First-principles data

crystal, space group, system, measured, method, remark, average volume per atom [Å3/atom]
MgNiCr4O8, F-43m, -, -, DFT-PBEsol, -, 10.2
zinc, R-3m, -, Zn (P63/mmc): volume = 15.21 Å³/atom (diffraction), PET-MAD-S 1.6 (machine-learned potential), doubtful: it relaxed to a cell whose proportions differ from the given one's by over 8%, 14.4
Si3C2Ge, Cm, (001) plane strained biaxially by -0.75%, -, GFN1-xTB (tight binding), -, 14.4
K2TaNbO6, Amm2, -, -, MACE-MPA-0 (machine-learned potential), -, 13.4